Calculated properties

6H-cadmium iodide in P-3m1, no. 164, sheet, 4 layers / PBE+D3(BJ) / cleaving energy 0.23 J m⁻²
CdMgZnO3 in Cm, no. 8 / PBE0@PBE / computed band gap Eg 3.11 eV
ScVAl2 in Pmmm / MACE-MPA-0 (machine-learned potential) / incompressibility 103 GPa
Ti2CN in I41/amd, no. 141, P_N, 1 in 8 / GGA-PBEsol / density of states within about 0.4 eV of the Fermi energy 0.311 states/eV per atom
B1 lead sulfide, S_Pb (q = 0), 32-atom cell / DFT-LDA / total spin moment ms of the cell 2 μ_B / maximum local spin moment 0.780 μ_B
SiGe3(11-20) surface in R3m, no. 160, 8.0 Å film, hydrogen-capped / GGA-PBE / electron affinity χ 3.43 eV
Al4PAsSb2(010) surface in Cm, no. 8, 6.2 Å film / r²SCAN / ionization potential (IP) 5.31 eV
PtNi3Si4 in Pm, no. 6 / GGA-PBE (remark: doubtful: it includes the strain energy of another functional's geometry) / heat of formation -0.51 eV atom⁻¹
RuCuAl4 in R-3m / GGA-PBEsol / density of states within about 0.2 eV of the Fermi energy 0.376 states/eV per atom
Bi3Se4 in R-3m / PET-OMat-S (machine-learned potential) (remark: doubtful: it includes the strain energy of another functional's geometry) / heat of formation -0.29 eV atom⁻¹ [observed: formation enthalpy -204.5 kJ/mol (powder, 298 K, EMF of concentration cells)]
InGaPSb in R3m, no. 160, Ti_Ga, 1 in 7 / GGA-PBE / lattice parameter a 4.302 Å / lattice parameter c 21.20 Å / mean distance between the dopant and its 4 nearest neighbours 2.547 Å / relative change in mean atomic volume -0.289 %
Li4GeS3O in Cmc21, no. 36, Al_Ge, 1 in 4 / r²SCAN+rVV10 / computed largest Eg near the Fermi energy 2.191 eV / computed energy of the lowest unoccupied state relative to the highest occupied state 0.000 eV